Computed values

C15 CaPd2 (Fd-3m) / DFT-PBEsol / volume: 18.3 Å³ per atom
δ-tungsten mononitride (P-6m2) / DFT-PBEsol / density: 16.26 g/cm³ / mean distance to the nearest neighbour: 2.185 Å / lattice constant a: 2.845 Å / lattice constant c: 2.882 Å / mean distance from the N site to its 6 nearest neighbours: 2.185 Å [lab value: density 15940 kg/m³ (hexagonal), a = 2.893, c = 2.826 Å (simple hexagonal, 298 K)]
Al4NiOs3 (Im-3m) / vdW-DF-C09 / formation energy: -0.40 eV per atom
ScMgGe (P63/mmc) / DFT-PBEsol / lowest optical phonon at the zone centre (negative if imaginary): 101.3 cm⁻¹
CHfMo (P3m1) / DFT-r2SCAN / lowest optical phonon at the zone centre (negative if imaginary): 122.5 cm⁻¹
Heusler GeLiPd2, [001] axis strained by -3%, remaining dimensions unchanged / PET-MAD-S 1.6 (machine-learned potential) / energy relative to the unstrained cell: 4.010 meV/atom / uniaxial stress, positive in tension: -3.290 GPa
CuAu-ordered GaAlAs2 (P-4m2), -2.4% uniaxial strain along [001] / DFT-PBEsol / bulk modulus: 73 GPa
Al5Cu (P2/m) / DFT-PBEsol / volume: 15.2 Å³ per atom
Ir3Si (Pm-3m) / AM05 / formation energy: -0.20 eV per atom [lab value: Ir3Si (I4/mcm): formation enthalpy -36.7 kcal/mol, or -0.398 eV/atom (298 K)]
CuAu-ordered In0.5Ga0.5P (P-4m2), biaxial ε_∥ = -1%, (001) plane / DFT (LDA) / hole mass (harmonic mean over directions): 0.164 m_e / energy relative to the unstrained cell: 1.646 meV/atom / mean in-plane stress, positive in tension: -1.198 GPa
cubic zirconium trialuminide / DFT-PBEsol / highest zone-centre vibration of the computed cell: 341.9 cm⁻¹ / energy of mixing from Zr and Al in the Fm-3m structure: -486.2 meV/atom
rutile tin(IV) oxide, relaxed from the Pnnm structure / PET-OMAD-S (machine-learned potential) / shear modulus (Hill average): 46.93 GPa / Young's modulus (Hill average): 129.7 GPa / elastic constant C11: 186.7 GPa / elastic constant C12: 185.9 GPa / elastic constant C13: 136.5 GPa / elastic constant C33: 387.4 GPa [lab value: shear modulus 101.7 GPa, Young's modulus 263 GPa (298 K), C11 261.7 GPa (single crystal), C12 177.2 GPa (cassiterite (rutile structure), 298 K), C13 155.5 GPa (cassiterite (rutile structure), 298 K), C33 449.6 GPa (single crystal)]
rocksalt hafnium(III) nitride, biaxial ε_∥ = +2.4%, (110) plane / DFT-PBEsol / volume: 11.8 Å³ per atom [lab value: unstrained HfN (Fm-3m): volume 11.53 Å³/atom (diffraction)]
In3GaP4 (P-43m) / DFT-PBEsol / shear modulus (Hill average): 36.26 GPa / Young's modulus (Hill average): 92.88 GPa / highest zone-centre vibration of the computed cell: 327.2 cm⁻¹ / energy of mixing from InP and GaP in the F-43m structure: 16.00 meV/atom / Poisson's ratio (Hill average): 0.281 / Vickers hardness (empirical estimate): 5.475 GPa
ordered Zr0.5Ti1.5N (Amm2) / DFT-PBEsol / theoretical band gap: 0.00 eV
ordered Sc0.5In0.5N (P4/nmm) / DFT-PBEsol / elastic Debye temperature: 624.3 K